According to revTPSS, L10 PdPt has an average volume per atom of 15 Å³ per atom. At the DFT-PBEsol level, Cu2FeSnSe4 (space group I-42m) (-0.5% uniaxial strain along [110]) shows an average volume per atom of 22 Å³ per atom. At the WC level, CoAg (space group R-3m) (no spin) shows an average volume per atom of 14 Å³ per atom. According to DFT-PBEsol, SnGeTe2 (space group C2/m) (C2/m configuration) has an average volume per atom of 28 Å³ per atom. At the MACE-MPA-0 (machine-learned potential) level, WMoNa4O8 (space group F-43m) (under uniaxial strain of -1.2% in the [110] direction) shows an average volume per atom of 14 Å³ per atom. At the DFT-r2SCAN level, GeSb2Se4 (space group I-4m2) (at a pressure of 1.5 GPa) shows an average volume per atom of 25 Å³ per atom. At the DFT-PBEsol level, MoW2Nb (space group Cmm2) (biaxially strained by -1% in the (010) plane) shows an average volume per atom of 16 Å³ per atom. According to SevenNet-0 (machine-learned potential), RuZrPb2O6 (space group P4/mmm) has an average volume per atom of 14 Å³ per atom. According to DFT-PBEsol, CdCo3N (space group Pm-3m) has an average volume per atom of 11 Å³ per atom. When it is measured, the volume is 11.34 Å³/atom (diffraction). At the PET-MAD-S 1.6 (machine-learned potential) level, Mo5B2Si (space group I4/mcm) (at a pressure of 7.5 GPa) shows an average volume per atom of 12 Å³ per atom. In experiments on Mo5B2Si (I4/mcm) at ambient pressure, the volume is 12.47 Å³/atom (diffraction). According to rigid-ion Morse (force field), ZrSi3O8 (space group Fmm2) (under uniaxial strain of -3% in the [001] direction) has an average volume per atom of 21 Å³ per atom. At the DFT (LDA) level, Al2PAs (space group R3m) shows an average volume per atom of 21 Å³ per atom. At the DFT-PBEsol level, TlAuGe (space group P6_3mc) shows an average volume per atom of 22 Å³ per atom. According to PBE+D3(BJ), VSn2S2Se4 (space group C2/m) has an average volume per atom of 22 Å³ per atom. At the WC level, In5P2As3 (space group Imm2) shows an average volume per atom of 28 Å³ per atom. According to DFT-r2SCAN, InN (space group F-43m) has an average volume per atom of 16 Å³ per atom. When InN (P63mc) is measured, the volume is 15.39 Å³/atom (diffraction). At the DFT-r2SCAN level, Nb2TiHf3N6 (space group P-3m1) (biaxially strained by +1.5% in the (0001) plane) shows an average volume per atom of 11 Å³ per atom. At the SevenNet-l3i5 (machine-learned potential) level, SrHg2Si2 (space group Imm2) shows an average volume per atom of 23 Å³ per atom. At the PET-OMAD-S+D3(BJ) (machine-learned potential) level, ZnMgO2 (space group P3m1) (under uniaxial strain of -1% in the [0001] direction) shows an average volume per atom of 12 Å³ per atom. According to SCAN, NaCl-type SnSb has an average volume per atom of 29 Å³ per atom. Experimentally, it has a volume of 28.79 Å³/atom (diffraction). According to PET-OMat-S (machine-learned potential), O3-NiLiO2 has an average volume per atom of 9 Å³ per atom. At the DFT-PBE level, W2CsS6 (space group Fd-3m) shows an average volume per atom of 28 Å³ per atom. At the DFT-PBEsol level, TiZrSr2O6 (space group Fm-3m) shows an average volume per atom of 13 Å³ per atom. At the PET-OMat-S (machine-learned potential) level, YZnIn (space group Imma) shows an average volume per atom of 22 Å³ per atom. At the DFT-PBE level, ZnCdMgS3 (space group P3m1) (biaxially strained by -1.2% in the (0001) plane) shows an average volume per atom of 23 Å³ per atom. According to PBE+U, Mn10Sr2BaO17 (space group R-3m) has an average volume per atom of 13 Å³ per atom. At the DFT-r2SCAN level, Al2ScLaO6 (space group I-42m) shows an average volume per atom of 10 Å³ per atom. At the DFT-PBEsol level, rock-salt MgSe (space group Fm-3m) shows an average volume per atom of 20 Å³ per atom. At the PET-MAD-S 1.6 (machine-learned potential) level, ZnLiC12 (space group P6/mmm) shows an average volume per atom of 12 Å³ per atom. At the DFT-PBEsol level, AlGa2N3 (space group I-4m2) shows an average volume per atom of 11 Å³ per atom. According to PET-MAD-S 1.6 (machine-learned potential), Cd3Mg5Te8 (space group P222) has an average volume per atom of 34 Å³ per atom. At the PBE+D3 level, β-InSe (space group P6_3/mmc) (starting from the P63/mmc structure) shows an average volume per atom of 30 Å³ per atom.